Computed values

We ran HSE06@PBE on InGaAlAs3 (space group P3m1) (+3.6% shear strain between [0001] and [11-20]) and found that its theoretical lowest direct bandgap is 0.850 eV.
We ran PBE on InB3Sb4 (space group Pm) and found that its density of states N(E) averaged over approximately EF ± 0.2 eV is 0.156 states/eV per atom.
When SnPb2I6 (space group P-3m1) (+3% biaxial strain in the (0001) plane, other dimensions held) is calculated with rVV10, the nearest-neighbor distance averaged over all atoms is 3.297 Å, the minimum first-shell distance around Sn is 3.275 Å and the largest Sn–ligand distance in the first coordination shell is 3.275 Å.
Experimentally, unstrained SiC (21R, R3m) has a = 3.079, c = 52.88 Å. Experimentally, unstrained SiC (phase not stated) has a density of 3.211 g/cm³ (black abrasive grain, 98.7% SiC). When 21R-SiC (+0.8% biaxial strain in the (10-10) plane) is calculated with PBEsol, the lattice parameter c is 53.32 Å, the density is 3.174 g/cm³, the nearest-neighbor distance averaged over all atoms is 1.889 Å, the minimum first-shell distance around C is 1.889 Å, the largest C–ligand distance in the first coordination shell is 1.907 Å and the ε⊥ (normal to the (10-10) plane) is -0.273 %.
We ran HSE06 on SnMgS3 (space group P1) (on the lattice of MgTiS3) and found that its theoretical lowest direct bandgap is 2.143 eV.
We ran PBEsol on TiZrHf2N4 (space group R3m) (+1.5% uniaxial strain along [11-20], other dimensions held) and found that its density of states N(E) averaged over approximately EF ± 0.2 eV is 0.320 states/eV per atom, its energy difference ΔE with respect to the unstrained lattice is 3.515 meV atom⁻¹ and its σ (uniaxial, tension positive) is 7.020 GPa.
When CrPdO2 (space group C2/m) (+2% biaxial strain in the (001) plane) is calculated with PBEsol, the V/N is 11.1 A^3/atom.
We ran r2SCAN+rVV10 on MnP-type NiSi (at 6 GPa) and found that its density of states N(E) averaged over approximately EF ± 0.2 eV is 0.230 states/eV per atom.
When SnGe2O6 (space group C2) (P1 order with 33% unlike pairs) is calculated with r²SCAN, the E_f is -1.68 eV per atom.
When PtS2 (space group P-3m1) (+2% biaxial strain in the (0001) plane) is calculated with LDA, the min. optical phonon freq. at Γ (imag. as negative) is 277.6 cm-1.
We ran PBEsol on NiCoMn2Ge2 (space group P-6m2) (-1.5% biaxial strain in the (0001) plane) and found that its cell length a is 3.965 Å, its lattice parameter c is 5.143 Å, its density is 8.839 g/cm³, its nearest-neighbor distance averaged over all atoms is 2.377 Å, its minimum first-shell distance around Mn is 2.552 Å and its largest Mn–ligand distance in the first coordination shell is 2.630 Å.
When Zr3Nb3C4 (space group P3m1) (at 5 GPa) is calculated with r²SCAN, the V/N is 14.2 A^3/atom.
When Ca10As5ClBr4 (space group R-3m) is calculated with PET-OMat-S (machine-learned potential), the min. optical phonon freq. at Γ (imag. as negative) is 19.31 cm-1.
When RuMoTi2 (space group P4/mmm) is calculated with PBEsol, the min. optical phonon freq. at Γ (imag. as negative) is 147.3 cm-1.
We ran PBEsol on VTa3O10 (space group Pm) and found that its V/N is 13.3 A^3/atom.
We ran r²SCAN on ZnCd3S3Se (space group Pm) (+0.75% uniaxial strain along [010]) and found that its hole conductivity effective mass (directional harmonic mean) is 0.390 m_0, its energy difference ΔE with respect to the unstrained lattice is 0.192 meV atom⁻¹ and its σ (uniaxial, tension positive) is 0.404 GPa.
When Zn2MgO3 (space group C2/m) (-1.5% biaxial strain in the (001) plane) is calculated with rigid-ion Morse (force field), the V/N is 9.0 A^3/atom.
We ran CHGNet 0.3.0 (machine-learned potential) on VZrHfO6 (space group P3m1) (remark: without LO-TO splitting) and found that its highest-frequency Γ mode without LO–TO splitting is 639 cm-1.
When SiC3 (space group P-4m2) is calculated with LDA, the V/N is 7.8 A^3/atom.
When YLiCs2Cl6 (Fm-3m) is measured, the volume is 28.82 Å³/atom (diffraction). When elpasolite YLiCs2Cl6 is calculated with PET-OMat-S (machine-learned potential), the V/N is 29.9 A^3/atom.
When Ta3Hf2MnSb2 (space group Pm) is calculated with PBE, the magnetization M is 0.12 μ_B/atom.
We ran PBEsol on In6WO12 (space group R-3) and found that its E_f is -1.78 eV per atom.
In the lab, HfO2 (Fm-3m) shows a volume of 11.15 Å³/atom (diffraction). We ran LDA on cubic HfO2 (space group Fm-3m) and found that its V/N is 10.4 A^3/atom.
When ordered Ni2Ge0.75Si0.25 (space group Imm2) (at 6 GPa) is calculated with PBEsol, the cell length a is 3.915 Å, the lattice parameter b is 9.869 Å, the lattice parameter c is 6.789 Å, the density is 9.059 g/cm³, the nearest-neighbor distance averaged over all atoms is 2.319 Å and the minimum first-shell distance around Ni is 2.232 Å.